crystal & space group & system & functional & remark & result & lab value \\
\hline
Ta2C & - & (10-10) film, about 8 Å thick, with V for the outermost Ta & PBE & - & magnetization M 0.35 μB per atom & - \\
Pd₂Au₃Ag & No. 12 & - & r2SCAN+rVV10 & - & DOS near E_F (about ±0.2 eV) 0.317 states/eV per atom & - \\
Au2WS4 & P-42m & sheet, 3 layers & LDA & - & electron affinity (EA) 4.55 eV & - \\
TiRh & No. 187 & (112̄0) slab, 7.1 Å film & WC & doubtful: it includes the strain energy of another functional's geometry & surface energy γ 1.94 J/m2 & - \\
Al3N2As & Imm2 & (100) surface, 6.6 Å film & PBEsol & - & calculated E_gap 1.75 eV & - \\
MgZn5O6 & P3m1 & neutral O vacancy (site 1 of 6), 36-atom cell, from the pure elements & r2SCAN & doubtful: it includes the strain energy of another functional's geometry & defect formation energy 4.21 eV & - \\
Mg₂WB₆ & No. 191 & - & PBEsol & - & unit-cell edge length a 3.013 Å; lattice parameter c 10.47 Å & - \\
IrSi & No. 198 & - & SevenNet-l3i5 (machine-learned potential) & - & mean atomic volume 13.5 Å^3/atom & IrSi (Pnma): volume 13.99 Å³/atom (diffraction) \\
W₃Au & No. 225 & - & WC & doubtful: it includes the strain energy of another functional's geometry & mixing energy relative to Au and W in the Im3̄m structure 529.2 meV/atom & - \\
ordered Ga₀.₅Al₀.₅As & No. 156 & (112̄0) slab, 6.0 Å film & HSE06 & - & calculated E_gap 1.48 eV & - \\
cubic Laves phase CaAl₂ & - & germanium-for-aluminum substitution (Ge(Al)), 1 in 16 & PBEsol & - & ΔE_sub -0.33 eV & - \\
MoReS₂Se₂ & No. 8 & 2D sheet, 1 layer & LDA+SOC & doubtful & workfunction 4.39 eV & - \\
ordered Mg₀.₇₅Zn₀.₂₅O & No. 12 & (010) slab, 7.6 Å film & HSE06 & - & calculated E_gap 2.74 eV & - \\
InSbTe₃ & No. 160 & - & PBEsol+D3(BJ) & doubtful & DOS near E_F (about ±0.2 eV) 0.175 states/eV per atom & - \\
ordered MgSn₀.₅Ge₀.₅O₃ & No. 146 & antimony-for-tin substitution (Sb(Sn)), 1 in 4 & PBE & - & net spin magnetic moment per cell 0.926 Bohr magnetons; largest on-site spin moment 0.130 Bohr magnetons & - \\
SrCaSi & No. 62 & (100) slab, 8.1 Å film & r2SCAN+D4+SOC & doubtful: it includes the strain energy of another functional's geometry & surface energy γ 0.73 J/m2 & - \\